Q: What does r2SCAN+rVV10 give for SnSbSe3 [R3m]?
A: The formation energy is -0.32 eV/atom.

Q: What does r2SCAN+rVV10 give for NbO2I [Ama2]?
A: The formation energy is -2.18 eV/atom.

Q: What does r2SCAN give for Na4SrPd [Cmcm]?
A: The formation energy is -0.18 eV/atom.

Task: estimate the r2SCAN result for ZnB4Se3 [P-43m].
Answer: formation energy 0.59 eV/atom

Task: estimate the r2SCAN+rVV10 result for CsNbW2Se6 [P-62m].
Answer: formation energy -0.91 eV/atom

Q: What does r2SCAN+rVV10 give for Ga2AsTe [P-3m1]?
A: The formation energy is -0.39 eV/atom.

In the lab, Ba3P2 (phase not stated) shows a formation enthalpy of -118 kcal/mol (298 K).
Task: estimate the r2SCAN+rVV10 result for Ba3P2 [I-42d].
Answer: formation energy -1.26 eV/atom

Task: estimate the r2SCANh result for Bi2ZnO4 [P42/mbc].
Answer: formation energy -1.32 eV/atom

Q: What does r2SCAN give for La2O2Se [I4/mmm]?
A: The formation energy is -3.39 eV/atom.

Q: What does r2SCAN+D4 give for YbB [Cmcm]?
A: The formation energy is -0.37 eV/atom.

Q: What does r2SCAN+rVV10 give for Ba3La2Ge2Se4 [R3m]?
A: The formation energy is -1.88 eV/atom.

When NaNbO3 (orthorhombic, Pbcm) is measured, the formation enthalpy is -1287 kJ/mol, or -2.668 eV/atom (298 K).
Task: estimate the r2SCAN result for ilmenite NaNbO3.
Answer: formation energy -2.74 eV/atom

Q: What does r2SCAN+U give for Y3Cu3O8 [P2_1]?
A: The formation energy is -2.44 eV/atom.

In experiments on CuAu (P4/mmm), the formation enthalpy is -18 kJ/mol (at 320 K, by liquid tin solution calorimetry).
Q: What does r2SCAN+rVV10 give for tetra-auricupride (CuAu)?
A: The formation energy is -0.06 eV/atom.

Task: estimate the r2SCAN+rVV10 result for NdTh4As5 [I4/m].
Answer: formation energy -1.66 eV/atom

Task: estimate the r2SCAN result for Sr2MgSnO6 [Fm-3m].
Answer: formation energy -2.27 eV/atom

Q: What does r2SCAN+U give for rhombohedral BiFeO3 [R3c]?
A: The formation energy is -1.53 eV/atom.

Task: estimate the r2SCAN result for Cs2PbGe [I-42d].
Answer: formation energy -0.34 eV/atom

Task: estimate the r2SCAN+rVV10 result for CaCo2O4 [P2_1/m].
Answer: formation energy -1.99 eV/atom

As measured, Mg2Pt (I4/mcm) has a formation enthalpy of -195.6 kJ/mol (powder, 298 K, solution calorimetry in tin).
Task: estimate the r2SCAN result for Mg2Pt [P6_222].
Answer: formation energy -0.64 eV/atom

Task: estimate the r2SCAN result for Ni8AlGe3 [Pm].
Answer: formation energy -0.32 eV/atom

Task: estimate the r2SCAN+rVV10 result for ordered Mg0.5Zn0.5Se [Pmc2_1].
Answer: formation energy -1.13 eV/atom

Q: What does HSE06 give for ordered Mg0.125Zn0.875Se [F-43m]?
A: The formation energy is -0.94 eV/atom.

Q: What does r2SCAN+rVV10 give for Ho4Sb3 [I-43d]?
A: The formation energy is -1.16 eV/atom.